Calculated properties

Compound & Space group & System & Functional & Remark & Result & expt. \\
\hline
Cu₂Al₃ & #164 & Ca_Cu center, site fraction 1/12 & r²SCAN & - & mean density of states in a window of roughly ±0.4 eV centred on EF 0.271 states/eV per atom & - \\
Sc₂CuGa₂ & #12 & - & DFT-LDA & - & mean density of states in a window of roughly ±0.4 eV centred on EF 0.727 states/eV per atom & - \\
Co₅NiAl₆ & #71 & - & GGA-PBEsol & - & volumetric mass density 6.286 g cm⁻³; average distance from each atom to its closest neighbor 2.442 Å; cell length a 4.008 Å; b 5.648 Å; cell parameter along the c axis 12.03 Å; average distance from Co to its 8 nearest neighbors 2.449 Å & - \\
AgCu₂GaS₄ & #31 & neutral Ag_Ga center, 32-atom simulation cell, with respect to the elemental phases & PET-MAD-S 1.6 (machine-learned potential) & - & formation enthalpy 2.58 eV & - \\
CsRbHgTe & #216 & neutral Te_Hg center, calculated in a cell of 32 atoms & r²SCAN & - & net spin magnetic moment per cell 2 μB & - \\
Nb₇Ir₆ & #166 & (101̄1) facet, film thickness 13.4 Å & PET-OMAD-S (machine-learned potential) & - & specific surface energy 2.69 J/m2 & - \\
cesium tetrafluoroantimonate(III) & #5 & - & HSE & - & cell volume per atom 23.2 Å^3/atom & CsSbF4 (Pbam): volume = 20.03 Å³/atom (diffraction) \\
Sr₄Zn₂N₂AsP & #6 & - & GGA-PBEsol & doubtful & static dielectric constant κ 19.1 & - \\
Ta5Ru3 & P4/mmm & Hf substituting for Ta (site 3 of 3), 1 in 20 & GGA-PBEsol & - & mean density of states in a window of roughly ±0.4 eV centred on EF 0.915 states/eV per atom & - \\
BaMn₂Bi₂ & #139 & (100) facet, film thickness 4.5 Å & HSE12 & not the ground state & theoretical band gap 0.00 eV & - \\
Ga₃PAs₂ & #21 & neutral V_As center (site 1 of 3), 24-atom simulation cell, with respect to the elemental phases & r²SCAN+D3(BJ)-ATM & - & formation enthalpy 3.62 eV & - \\
A15 V₃Al & - & - & HSE & - & cell volume per atom 13.5 Å^3/atom & - \\
Rb₂AgRhCl₆ & - & (101̄0)-cut slab, ca. 12 Å thick, in the ordered crystal's own setting & GGA-PBEsol & - & EA 3.45 eV & - \\
CsCl-type ruthenium monosilicide & - & Pt_Si center, site fraction 1/16 & r²SCAN+rVV10 & - & mean density of states in a window of roughly ±0.4 eV centred on EF 0.233 states/eV per atom & - \\
MgCu2SiS4 & Pmn21 & Ir substituting for Mg, 1 in 4 & r²SCAN+D3(BJ) & - & net spin magnetic moment per cell 1 μB; maximum spin magnetic moment on a single atom 0.510 μB & - \\
Ti₂Pt₂NiCuAl₂ & #115 & Mn_Cu center, site fraction 1/4 & PET-OMat-S (machine-learned potential) & - & substitution energy -0.06 eV & - \\
Ga₃AlSb₄ & #20 & - & r²SCAN & - & cell length a 12.29 Å; b 12.29 Å; cell parameter along the c axis 6.144 Å & - \\
BaCuSn & #129 & (100) facet, film thickness 7.0 Å & PET-OMAD-S (machine-learned potential) & - & specific surface energy 0.57 J/m2 & - \\
NaSr₂Pb₂B₃N₆ & #69 & - & HISS & - & Debye temperature derived from elastic moduli 372.8 K & - \\
Cu₈Sb & #139 & neutral Hᵢ center, calculated in a cell of 27 atoms & DFT-LDA & - & mean density of states in a window of roughly ±0.4 eV centred on EF 0.280 states/eV per atom & - \\
HfZrCS & #187 & P_S center (next to 6 Hf), site fraction 1/8 & DFT-LDA & - & mean density of states in a window of roughly ±0.4 eV centred on EF 0.206 states/eV per atom & - \\
CaPdAl₆ & #123 & - & rMS-RPBEl & - & mean density of states in a window of roughly ±0.4 eV centred on EF 0.276 states/eV per atom & - \\
In₆Al₂P₅Sb₃ & #6 & neutral V_P center (site 4 of 5), 32-atom simulation cell, with respect to the elemental phases & HSE & doubtful & formation enthalpy 2.45 eV & - \\
RhPb₂ & #140 & - & rev-vdW-DF2 & - & mean density of states in a window of roughly ±0.4 eV centred on EF 0.586 states/eV per atom & - \\
Cd₃PbSnSe₂Te₃ & #5 & - & GGA-PBEsol & doubtful: the cell and its end members may not have kept one structure & enthalpy of mixing ΔH_mix from the Imm2 end members Pb₄SnSe₂Te₃ and Cd₄SnSe₂Te₃ 12.35 meV/atom & - \\
Pt₂Al & #62 & - & vdW-DF2 & - & mean density of states in a window of roughly ±0.4 eV centred on EF 0.358 states/eV per atom & - \\
Sr₄SbBr₅ & #12 & - & HSE & - & cell length a 19.66 Å; b 4.649 Å; cell parameter along the c axis 9.032 Å; volumetric mass density 3.671 g cm⁻³; average distance from each atom to its closest neighbor 3.128 Å; conventional-cell β 107.2 ° & - \\
full-Heusler MgPd₂Sb & - & Sn_Sb center, site fraction 1/8 & HSE & - & mean density of states in a window of roughly ±0.4 eV centred on EF 0.261 states/eV per atom & - \\
L21 NbRu₂Al & - & Mo_Nb center, site fraction 1/8 & HSE & - & mean density of states in a window of roughly ±0.4 eV centred on EF 0.160 states/eV per atom & - \\
Ta7BiGa4C4 & P-3m1 & far pair & SevenNet-l3i5 (machine-learned potential) & - & E_int of the pair (< 0 for attraction) 0.131 eV & - \\
Ba3Zn2NiO6 & C2 & - & HISS & - & cell volume per atom 16.6 Å^3/atom & - \\
Ba4BiI5 & Immm & (100) surface, 10.3 Å film & BEEF-vdW & - & VBM depth below vacuum 3.48 eV & - \\